Calculated properties

Compound	Symmetry	System	experimental value	Functional	Remark	Formation energy from the elements [eV per atom]
Ga₂AsI	Cm	isolated sheet, 1 layer thick	-	PBEsol+D3(BJ)	doubtful: it includes the strain energy of another functional's geometry	-0.12
ε-FeSi-type nickel monosilicide	-	-	NiSi (Pnma): formation enthalpy -86.3 kJ/mol, or -0.447 eV/atom	PW91	doubtful: it includes the strain energy of another functional's geometry	-0.38
ordered LiTa₀.₅Nb₀.₅O₃	R3	-	-	DFT (LDA)	doubtful: it includes the strain energy of another functional's geometry	-2.96
MoReSe4	Cm	sheet, 1 layer	-	PET-MAD-S 1.6 (machine-learned potential)	doubtful: it includes the strain energy of another functional's geometry	-0.45